First-principles data

Calculations on ZrTi2Mo2N5 [C2/m] (-2% biaxial strain in the (001) plane) with PBE yield an a-axis lattice constant of 9.615 angstrom, a b-axis lattice constant of 4.233 angstrom, a cell length c of 6.852 angstrom, a density of 7.331 g/cm³, a mean NN distance of 2.076 angstrom and a shortest Mo–X distance (X in the first shell) of 2.076 angstrom.
Experiment gives ScNaSi2O6 (C2/c) a = 9.844, b = 9.044, c = 5.354 Å (X-ray diffraction, on the paper's own axes). With PBEsol, we obtain for ScNaSi2O6 pyroxene an a-axis lattice constant of 9.893 angstrom, a b-axis lattice constant of 9.054 angstrom, a cell length c of 5.383 angstrom, a density of 3.177 g/cm³, a mean NN distance of 1.752 angstrom and a conventional unit cell angle β of 107.3 degrees.
With rev-vdW-DF2, we obtain for CdSnSbBi [Pmm2] an a-axis lattice constant of 4.462 angstrom, a b-axis lattice constant of 5.561 angstrom, a cell length c of 4.612 angstrom, a density of 8.153 g/cm³, a mean NN distance of 3.053 angstrom and a shortest Sn–X distance (X in the first shell) of 3.008 angstrom.
With PBEsol, we obtain for Ni3CoSi4 [Pm] (+2% biaxial strain parallel to (100)) an a-axis lattice constant of 5.040 angstrom, a b-axis lattice constant of 3.304 angstrom, a cell length c of 5.738 angstrom, a density of 6.035 g/cm³, a mean NN distance of 2.265 angstrom and a shortest Ni–X distance (X in the first shell) of 2.258 angstrom.